r²SCAN run on Cs2PdSe2 [Pbam] finished: calculated band gap E_g = 1.14 eV
HSE run on Y3Pd3Zn2Cd [Amm2] finished: calculated band gap E_g = 0.00 eV
HISS+SOC run on BaLaAgS3 [P21/m] finished: calculated band gap E_g = 2.69 eV
OFR2 run on PbTa2V2O11 [R-3m, No. 166] finished: calculated band gap E_g = 2.70 eV [measured: PbTa2V2O11 (Cm): band gap = 2.24 eV (powder, UV-vis diffuse reflectance)]
HSE run on CaAu4Ag2 [I4/mmm, No. 139] finished: calculated band gap E_g = 0.00 eV
HSE03 run on BaCoSi [P4/nmm, No. 129] finished: calculated band gap E_g = 0.00 eV
TASK run on CaIrO3 [R-3, No. 148], (0001) slab, film thickness 19.4 Å finished: calculated band gap E_g = 0.00 eV [measured: bulk CaIrO3 (post-perovskite, Cmcm): band gap = 0.34 eV (resistivity)]
HSE run on NiTa2O6 [P4_2/mnm, No. 136], (100) slab, film thickness 7.1 Å finished: calculated band gap E_g = 3.87 eV
HSE run on Nb4V2Mo3 [P-3m1, No. 164], (11-20) slab, film thickness 4.5 Å finished: calculated band gap E_g = 0.00 eV
GGA-PBEsol run on Sr5Ca [P4/mmm, No. 123], (101) slab, film thickness 13.2 Å finished: calculated band gap E_g = 0.00 eV
HSE run on LaCoNiAs2 [I-4m2, No. 119] finished: calculated band gap E_g = 0.00 eV
HSE run on In3Al2AsSb4 [C2, No. 5] finished: calculated band gap E_g = 0.99 eV
HSE12s run on Al5P2As2Sb [Cm, No. 8], (010) slab, film thickness 4.0 Å finished: calculated band gap E_g = 2.56 eV
HSEsol run on BaZnOS [Pca21], (100) surface, 6.2 Å film (remark: doubtful: differences from other cells or methods may come from unequal k-meshes, smearings or other settings) finished: calculated band gap E_g = 3.29 eV [measured: bulk BaZnOS (Cmcm): optical gap = 3.9 eV (give or take 0.3, at an unstated temperature, by diffuse-reflectance spectroscopy)]
HSE run on Ti3Ni4Bi4 [I-42m] finished: calculated band gap E_g = 0.69 eV
HISS+SOC run on Sr2Bi2O2Te3 [C2/m, No. 12], (010) slab, film thickness 4.2 Å finished: calculated band gap E_g = 2.13 eV